DFT results

Task: estimate the r2SCAN result for Sn2Cd3S2Se3 (R3m).
Answer: average volume per atom 24 Å3/atom

Q: What does r2SCAN+rVV10 give for SiSb4Se7 (P-3m1)?
A: The calculated density is 5.707 g/cc, the mean nearest-neighbour distance is 2.792 Å, the lattice parameter along the a axis is 3.994 Å, the unit cell dimension c is 22.49 Å and the Sb-site bond length averaged over the 6 nearest neighbours is 2.889 Å.

Q: What does HSE06 give for Ti5In4Si (P4/mmm)?
A: The average DOS within approximately ±0.2 eV of the Fermi level is 0.372 states/eV per atom.

Task: estimate the r2SCAN result for NpGa3 (P4/mmm) (+0.75% uniaxial strain along [110]) (remark: not the ground state).
Answer: average DOS within approximately ±0.4 eV of the Fermi level 0.596 states/eV per atom and highest spin magnetic moment among all atomic sites 3.594 μB
Measurements on unstrained NpGa3 (Pm-3m) find an ordered moment of 1.56 μB (polycrystal, for Np, 237Np Mössbauer hyperfine field).

Task: estimate the LDA result for ordered Ga0.4Al0.6P (R3m) (+3.6% [11-20] uniaxial strain).
Answer: electron band mass 0.36 m_0

Task: estimate the rVV10 result for Ga2Al3B3P8 (P-6m2).
Answer: average DOS within approximately ±0.4 eV of the Fermi level 0.334 states/eV per atom

Task: estimate the LDA result for Pd3Si4 (R-3m).
Answer: average DOS within approximately ±0.2 eV of the Fermi level 0.346 states/eV per atom

Q: What does SCAN give for VMo2Si3C6 (P3m1) (+3% uniaxial strain along [1-100])?
A: The average DOS within approximately ±0.4 eV of the Fermi level is 0.293 states/eV per atom.

Q: What does r2SCAN give for Cs4Ca4AsPSb2 (Aem2)?
A: The average volume per atom is 40 Å3/atom.

Q: What does r2SCAN+rVV10 give for Ca2NiLi3Ga4 (P-4m2)?
A: The ΔHf is -0.3 eV per atom.

Q: What does vdW-DF3-opt2 give for Ca2PbI6 (P-31m) (remark: without LO-TO splitting)?
A: The highest Γ-point phonon frequency is 189 cm^-1.

Task: estimate the PBEsol result for P4Ta2O11 (P-1).
Answer: ΔHf -2.1 eV per atom

Task: estimate the MGGAC result for MnFe4Pd2Ni (P4/mmm) (+1.2% [100] uniaxial strain).
Answer: theoretical bandgap energy 0.0 eV

Task: estimate the PBEsol result for CsRbBr2Cl4 (R-3m).
Answer: Debye characteristic temperature from elastic data 140.3 K

Task: estimate the PBEsol result for Mg3YLu2Pd2Au (Amm2).
Answer: average DOS within approximately ±0.2 eV of the Fermi level 0.759 states/eV per atom

Q: What does LDA give for Y4InS3 (I4/mmm)?
A: The average DOS within approximately ±0.2 eV of the Fermi level is 0.297 states/eV per atom.

Q: What does rev-vdW-DF2 give for SiH8 (I-4m2) (under 2 GPa)?
A: The directional harmonic mean hole mass ⟨1/mh*⟩⁻¹ is 1.828 m_0.

Q: What does rev-vdW-DF2 give for Sn2ZrS4Te2 (P-3m1) (-2.25% strain along [11-20], no Poisson relaxation)?
A: The average DOS within approximately ±0.2 eV of the Fermi level is 0.423 states/eV per atom, the strain energy is 3.518 meV per atom and the axial stress under uniaxial loading (tensile positive) is -1.860 GPa.

Q: What does r2SCAN give for BaMg2LaFe (P4/mmm) (atomic ordering with Pmmm symmetry)?
A: The unit cell dimension c is 5.399 Å, the calculated density is 4.469 g/cc and the mean nearest-neighbour distance is 2.776 Å.

Q: What does r2SCAN give for Pd2Ag2Sn3 (Amm2)?
A: The average DOS within approximately ±0.2 eV of the Fermi level is 0.380 states/eV per atom.

Task: estimate the optB88-vdW result for C12H16Cl2AuN4O2 (P-1) (+1.6% biaxial strain in the (001) plane) (remark: doubtful: the average over energy may be far from the value at the Fermi level itself, and can even change the other way).
Answer: average DOS within approximately ±0.4 eV of the Fermi level 0.074 states/eV per atom

Q: What does HSE06 give for SrCaTeO5 (Cm)?
A: The theoretical bandgap energy is 3.6 eV.

Q: What does r2SCAN give for NiSn8 (P-62m)?
A: The average volume per atom is 26 Å3/atom.

Q: What does MGGAC give for Ti6O (P-31m) (-1% [0001] uniaxial strain)?
A: The average DOS within approximately ±0.2 eV of the Fermi level is 0.598 states/eV per atom.

Q: What does r2SCAN give for CaSn2Te3 (P-3m1)?
A: The lattice parameter along the a axis is 4.521 Å, the unit cell dimension c is 11.14 Å, the calculated density is 5.562 g/cc and the mean nearest-neighbour distance is 3.197 Å.

Task: estimate the vdW-DF-cx result for Ba2MnB2O6 (C2/m) (in the ferromagnetic phase).
Answer: electron band mass 3.58 m_0

Task: estimate the PBE0 result for LaCrCl2F4 (I4/mmm) (alternating spin-up and spin-down (110) planes).
Answer: highest spin magnetic moment among all atomic sites 2.577 μB

Q: What does B3PW91 give for ordered Sn0.75Ge0.25O2 (Immm) (under biaxial strain of -2.4% in the (001) plane)?
A: The theoretical bandgap energy is 3.7 eV.

Q: What does rSCAN give for ZrRhAl5 (P4/mmm)?
A: The ΔHf is -0.7 eV per atom.

Q: What does r2SCAN+SOC give for Rb2MgBr2Cl2 (I4/mmm) (remark: doubtful)?
A: The directional harmonic mean hole mass ⟨1/mh*⟩⁻¹ is 1.485 m_0.

Q: What does r2SCAN give for FePSe (P2_1/c) (+1.5% strain along [001], no Poisson relaxation)?
A: The strain energy is 3.447 meV per atom and the axial stress under uniaxial loading (tensile positive) is 5.183 GPa.

Task: estimate the MS0 result for Fe6InGa3Al2 (Cm).
Answer: magnetic moment 0.9 Bohr magnetons per atom